Computed values

compound & symmetry & case & functional & volume per atom [Å3/atom] & measured \\
\hline
InTaSe₂ & P6̄m2 & - & DFT-HSE06 & 24 & - \\
CdSiPAs & I2₁2₁2₁ & - & MACE-MPA-0 (machine-learned potential) & 23 & - \\
Sn₂Al₂Se₃S & Fmm2 & - & DFT-r2SCAN & 26 & - \\
Hf₂As₃S & P4mm & - & DFT (LDA) & 18 & - \\
AgK₂Sb & Cmcm & -0.75% uniaxial deformation along [100] & DFT-HSE06 & 35 & unstrained AgK2Sb (C2221): volume = 33.97 Å³/atom (diffraction) \\
MnFe2Si & Fm-3m & - & MACE-MPA-0 (machine-learned potential) & 11 & volume = 10.92 Å³/atom (diffraction) \\
CoPt2Ni & P2/m & - & HSE12 & 14 & - \\
Nb2PtAl3 & Cmmm & - & DFT-HSE06 & 16 & - \\